First-principles data

Cs3KPdPtC4 [Cm] by hybrid DFT (HSE06) => calculated band gap 2.21 eV
MnV2N3 [Cmcm], double counting: following, bands: r2scan, kelvin: 600, wavelength: 5000 by r2SCAN+DMFT at 600 K with no U on the anions, paramagnetic, from the conductivity under 0.5 eV => ħω_p (DMFT, σ(ω) integrated from 0 to 0.5 eV) 2.29 eV
VWC [P21212], (112) facet by DFT (r2SCAN) => surface energy σ 3.15 J m⁻²
Mg2AlTi9N12 [P2/m] by DFT (r2SCAN) => width of the hyperbolic energy window 0.00 eV, C* 32, L* 61, a* value 20, color coordinate b* 25, smallest principal plasma frequency ħω_p 3.36 eV
Li2YScCO2 [R3m] by DFT (r2SCAN) => high-frequency dielectric constant 8.11, min ω_opt(Γ) 147 cm^-1, highest Γ-point phonon frequency including LO–TO splitting 696 cm^-1, ω_min of the polar optical modes 147 cm^-1, zero-frequency birefringence 4.24
LiBiF4 [I41/a] by DFT (r2SCAN) => atomic volume 13.0 Å3/atom [lab value: volume 13.25 Å³/atom (diffraction)]
SiB4P3 [P-43m] by DFT (r2SCAN) => shear modulus 96 GPa, elastic modulus 240 GPa
Sc2O3 [P-3m1] by DFT (r2SCAN) (remark: without LO-TO splitting) => highest optical phonon frequency at Γ 561 cm^-1 [lab value: Sc2O3 (Ia-3): highest zone-centre phonon 669 cm⁻¹ (powder, Raman)]
Ba2BiAlTe3Se2 [Pnma], gap: own, wavelength: 248, period: 100, width: 30, height: 150 by r2SCAN, with independent particles => optical constant n of the film at a wavelength of 248 nm 2.54, optical constant k of the film at 248 nm 2.00
Ba3MgCd5As6 [I-4m2] by HSE06+D3 => atomic volume 24.7 Å3/atom
Ga2GeTe [Pmn21] by r2SCAN+rVV10 => atomic volume 26.2 Å3/atom
Mg2NbO2F3 [Imm2] by DFT (r2SCAN) => bulk modulus K 125 GPa